## Rb₃LaF₆ in C2/m
DD-RSH-CAM results
calculated energy band gap: 12.1 eV

## Al6As5Sb in P-4m2
GGA-PBEsol results
Θ_D (elastic): 359.0 K

## B3 BeS, +2% biaxial strain in the (110) plane, other dimensions held
HSE results
calculated energy band gap: 4.0 eV
measured: unstrained BeS (F-43m): band gap 5.5 eV

## LaAuSe₂ in Pnnm
HSE results
ρ_calc: 7.104 g/cm³
mean nearest-neighbour distance: 2.590 angstrom
a-axis lattice constant: 6.592 angstrom
lattice parameter b: 7.590 angstrom
lattice constant c: 4.614 angstrom
average distance from the Se site to the atoms in its nearest-neighbour shell: 2.440 angstrom

## chalcopyrite MgSiN₂ in I4̄2d, at 10 GPa
GGA-PBEsol results
remark: without LO-TO splitting
highest-frequency Γ mode without LO–TO splitting: 910 cm^-1
measured: MgSiN2 (wurtzite-derived orthorhombic, Pna21) at ambient pressure: highest zone-centre phonon 1026 cm⁻¹ (powder, Raman)

## Pb₃Sn₂S₅ in Immm
r²SCAN results
E_form: -0.6 eV/atom

## Ga4P3Sb in P3m1
GFN1-xTB (tight binding) results
frequency of the lowest Γ-point optical mode (negative values denote imaginary frequencies): 31.70 cm^-1

## MoW3 in P2/m
MACE-MPA-0 (machine-learned potential) results
atomic volume: 16 Å^3/atom

## PtGe₂ in Pnnm, +3.6% uniaxial strain along [001], other dimensions held
r2SCAN+SOC results
DOS near E_F (about ±0.2 eV): 0.414 states/eV per atom

## PtInSn in F4̄3m
r²SCAN results
remark: doubtful
DOS near E_F (about ±0.4 eV): 0.342 states/eV per atom
energy of mixing ΔE_mix (reference states: PtSn₂ and PtIn₂, both in space group Fm3̄m): -33.86 meV atom⁻¹

## ordered Sc₀.₄In₀.₄Ga₀.₂N in R3m
PET-OMAD-S+D3(BJ) (machine-learned potential) results
frequency of the lowest Γ-point optical mode (negative values denote imaginary frequencies): 79.28 cm^-1
mean phonon thermal conductivity κ_ph at a temperature of 300 K: 6.748 W m⁻¹ K⁻¹
phonon thermal conductivity perpendicular to the c-axis at 300 K: 7.568 W m⁻¹ K⁻¹
c-axis lattice thermal conductivity at 300 K: 5.109 W m⁻¹ K⁻¹
κ_l,avg (300 K, no isotope scattering): 6.760 W m⁻¹ K⁻¹

## CdS in R3m
GGA-PBEsol results
remark: doubtful
mean clamped-ion dielectric constant: 6.376
directionally averaged long-wavelength refractive index: 2.525
measured: CdS (P63mc): refractive index 2.44; CdS (wurtzite, P63mc): electronic permittivity 5.31